Calculated properties

Within rVV10, a 2D form of Ta2NiS4 in P-3m1 (N = 2 layers) is found to have an average nearest-neighbor distance of 2.465 Å, a vertical height h between the lowest and highest atoms of 21.18 Å and a mean interlayer spacing ⟨d⟩ of 12.06 Å. CaLa4Y in P4/mmm was studied in r2SCAN, where its volume per atom equals 37.5 Å³ per atom. In the lab, bulk Sr2TiO3F2 (P4/nmm) shows a band gap of 3.36 eV (powder, 295 K, diffuse reflectance). The (100) facet of Sr2TiO3F2 in P4/nmm (thickness t = 5.6 Å) was studied in HSE12s, where its calculated band gap Eg equals 4.84 eV. Within BEEF-vdW, the (100) facet of Ga5NAs4 in Imm2 (thickness t = 5.8 Å) is found to have an E_vac − E_VBM of 5.30 eV. The (11-20) surface of CaLaPTe in R3m (10.8 Å film) was studied in HSE06, where its average nearest-neighbor distance equals 2.915 Å, its film thickness (nucleus to nucleus) equals 9.109 Å and its minimum nearest-neighbour distance equals 2.754 Å. Ba4Pt4Ga6SnPb in P1 was studied in LDA (remark: doubtful: it includes the strain energy of another functional's geometry), where its mixing enthalpy with respect to Cm Ba2Pt2Ga3Sn and Cm Ba2Pt2Ga3Pb equals 0.023 meV per atom. Within PBEsol, CaIrAl5Ga in P4mm is found to have a volume per atom of 18.8 Å³ per atom. Within r2SCAN, a slab cut parallel to the (110) plane of TiPt (thickness ≈ 8 Å, Ni substituted for the outermost Pt) is found to have a density of states within about 0.2 eV of the Fermi energy of 0.755 states/eV per atom.